With r²SCAN+rVV10, we obtain for the (11-20) Ti4SnC2Se surface (P-6m2, #187) (4.8 Å film) a work function of 3.8 eV.
Calculations on Nb4GeSe8 (P-1, #2) with hybrid DFT (HSE06) yield a density of states within about 0.4 eV of the Fermi level of 0.391 states/eV per atom.
With DFT-PBEsol, we obtain for neutral Cu on the Ga site (Cu_Ga) in Ca3Cu7Ga2 (C2/m, #12) (36-atom cell, from the pure elements) a formation energy of 0.5 eV.
With DFT (r2SCAN), we obtain for a neutral S monovacancy (V_S) in NiTeS2 (R-3m, #166) (28-atom cell) a density of states within about 0.4 eV of the Fermi level of 0.543 states/eV per atom.
Calculations on LaAgSeTe (R-3m, #166) with DFT-PBEsol yield a formation energy of -1.2 eV per atom.
With hybrid DFT (HSE06), we obtain for a neutral Ge monovacancy (V_Ge) in Sc4GeSe3 (I4/mmm, #139) (32-atom cell) a density of states within about 0.4 eV of the Fermi level of 0.411 states/eV per atom.
Calculations on Bi substituting for Ge (4-fold site) in Sn2Ge3SiN8 (Imm2) (1 in 6) with BEEF-vdW (remark: doubtful) yield a net spin moment of the cell of 0.249 μB and a largest spin moment on one atom of 0.051 μB.
With DFT (r2SCAN), we obtain for Pb substituting for Ga (site 2 of 4) in In2Ga4P5As (P3m1) (6.25% Pb) (remark: doubtful: the moment doesn't fit the electron count, so bands are partly filled on this k-mesh) a net spin moment of the cell of 0.602 μB and a largest spin moment on one atom of 0.072 μB.
With vdW-DF3-opt1, we obtain for the (110) InGeI3 surface (Cmcm, #63) (4.1 Å film) (remark: doubtful: it includes the strain energy of another functional's geometry) a surface energy of 0.3 J/m².
Calculations on the (100) surface of TiNb4 (C2/m) (13.4 Å film) with N12 yield a density of states within about 0.2 eV of the Fermi level of 1.444 states/eV per atom.
Calculations on the (101) W4Rh5Zn surface (P4/mmm, #123) (10.9 Å film) with DFT (r2SCAN) yield a surface energy of 3.0 J/m².
With DFT-PBEsol, we obtain for a neutral K monovacancy (V_K) in KMnCl3 (P2_1/m, #11) (30-atom cell) (remark: not the ground state) a net spin moment of the cell of 29 μB and a largest spin moment on one atom of 4.180 μB.
Calculations on Mg2Ge2Se3Te3 (Cm, #8) with DFT (r2SCAN) yield a mean distance from Se to its 3 nearest neighbours of 2.658 Å.
Calculations on a substitutional Sn impurity at the vanadium site (Sn_V) in ScVO4 (Cmcm, #63) (1 in 6) with DSH yield a calculated widest gap near the Fermi level of 3.225 eV, a calculated gap between filled and empty levels of 1.139 eV, a net spin moment of the cell of 1 μB and a largest spin moment on one atom of 0.490 μB. When undoped ScVO4 (I41/amd) is measured, the optical gap is 3.49 eV (77 K, lowest band of the luminescence excitation spectrum).
Calculations on the (100) surface of CaPtAuAl2 (P4/nmm) (4.3 Å film) with r²SCAN+SOC (remark: doubtful: it includes the strain energy of another functional's geometry) yield a surface energy of 1.1 J/m².
With hybrid DFT (HSE06), we obtain for the (110) HfZrAuAg surface (P4mm, #99) (12.2 Å film) a calculated band gap of 0.0 eV.
With DFT (r2SCAN), we obtain for P substituting for Se (site 2 of 3) in Mg2Pb5S4Se3 (Cm) (1 in 9) a calculated widest gap near the Fermi level of 0.618 eV and a calculated gap between filled and empty levels of 0.000 eV.
With DFT-PBEsol, we obtain for the (11-20) HgZn3S3Se surface (R3m, #160) (7.8 Å film) a calculated smallest direct gap of 1.662 eV.
With DFT-PBEsol, we obtain for the (100) surface of CaGa4 (I4/mmm) (13.0 Å film) a surface energy of 0.7 J/m².
Calculations on a neutral S monovacancy (V_S) (2-fold site) in GaAlS2Se (Cm, #8) (30-atom cell, from the pure elements) with DFT-PBEsol yield a formation energy of 1.8 eV.
Calculations on a neutral Sb vacancy (site 3 of 3) in Pt2SnSb3 (Pm) (24-atom cell) with DFT (r2SCAN) yield a mean outward shift of the defect site's first shell of neighbours of 0.092 Å and a largest shift of a host atom of 0.164 Å.
Calculations on TiZn6 (R-3m, #166) with SevenNet-0 (machine-learned potential) yield an elastic constant C44 of 7.66 GPa, a Poisson's ratio (Hill average) of 0.395, a longitudinal speed of sound in a polycrystal of 3.597 km/s, a transverse speed of sound in a polycrystal of 1.501 km/s and an elastic Debye temperature of 202.4 K.
With DFT (r2SCAN), we obtain for the (110) HfNi8 surface (I4/mmm, #139) (10.7 Å film) a density of states within about 0.2 eV of the Fermi level of 1.048 states/eV per atom, a spin polarisation near the Fermi level of -71.33 % and a largest spin moment on one atom of 0.515 μB.
Calculations on chalcopyrite CuGaSe2 with DFT-PBEsol (remark: doubtful: the gap is so narrow that the bands may be crossed or inverted) yield a calculated band gap of 0.1 eV. In the lab, it shows a band gap of 1.7 eV (chalcopyrite, 298 K).
With PBEsol+DMFT, we obtain for V2TaNbO8 (Immm, #71) a largest lasting moment of a d shell in the paramagnet of 1.941 μB and a largest instantaneous moment of a d shell of 2.154 μB.
Calculations on WPt5Zn4 (P4/mmm) with DFT-PBEsol (remark: without LO-TO splitting) yield a highest zone-center phonon frequency of 218 cm⁻¹.
With DFT (r2SCAN), we obtain for the (100) Cd3Hg2S4Te surface (Imm2, #44) (8.5 Å film) an electron affinity of 4.5 eV.
With vdW-DF3-opt2, we obtain for a (100) film of SrTeO4 (about 8 Å thick) an electron affinity of 5.4 eV.
With TM, we obtain for FeBi2HfO6 (P2_1/c, #14) a net magnetic moment of 0.4 μB per atom.
Calculations on the (010) Sc3Mn2PdGe3 surface (Amm2, #38) (16.9 Å film) with HSE03 (remark: not the ground state) yield a calculated band gap of 0.0 eV.
Calculations on a neutral Ta-on-Mo antisite in Ta2MoSe4Te2 (P3m1) (36-atom cell) with hybrid DFT (HSE06) (remark: doubtful: the cells may differ in a second way, such as a distortion that only some of them made, so their differences needn't come from the stated change) yield a density of states within about 0.4 eV of the Fermi level of 0.411 states/eV per atom.
With hybrid DFT (HSE06), we obtain for a substitutional Ga impurity at the Ag site (Ga_Ag) (site 1 of 2) in Ag3PS4 (Pmn2_1, #31) (1 in 12) a lattice constant a of 8.433 Å, a lattice constant b of 6.660 Å, a lattice constant c of 6.439 Å, a mean distance from the doped site to its 4 nearest neighbours of 2.868 Å and a change in volume per atom of 2.788 %.